Simulation summary

Within HSE06, tetragonal MgCdSn2P4 (I-4, no. 82) is found to have a computed energy band gap of 1.72 eV.

As measured, TiSnO3 (R-3) has a band gap of 1.82 eV (powder, diffuse reflectance). tetragonal TiSnO3 (I4/m, no. 87) was studied in HSE06, where its computed energy band gap equals 2.32 eV.

Within r2SCANh, triclinic Zn16Ti16O47S (P1, no. 1) is found to have a heat of formation of -2.62 eV atom⁻¹.

Within r²SCAN, the (10-1) surface of Zr6C5O (C2/m) is found to have a specific surface energy of 1.65 J/m^2.

Within RPBE, a (001)-oriented surface of monoclinic CdAu2GeTeSe3 (Cm, no. 8) (remark: relaxed again to an a axis 19% longer than its try's) is found to have a hydrogen adsorption energy calculated with the RPBE functional of 0.61 eV.

Sr8Cu8BrF31 (Cm) was studied in r2SCANh, where its bandgap calculated with spin–orbit coupling (SOC) equals 3.22 eV, its density ρ equals 4.52 g/cm³ and its decomposition energy ΔEd (compound minus competing phases) equals 25 meV atom⁻¹.

In the lab, Sb (R-3m) shows a volume of 30.20 Å³/atom (diffraction). Within r²SCAN, rhombohedral Sb (without spin polarization) is found to have an atomic volume of 31.6 Å³ per atom.

Within HSE06, tetragonal BaBe2N2 (I4/mcm, no. 140) is found to have a computed energy band gap of 2.33 eV.